Pr5Co2B6 (R-3m): calculated and measured properties

Volume
- calculated, r²SCAN: 16.66 Å³/atom
- expt.: 16.35 Å³/atom (diffraction)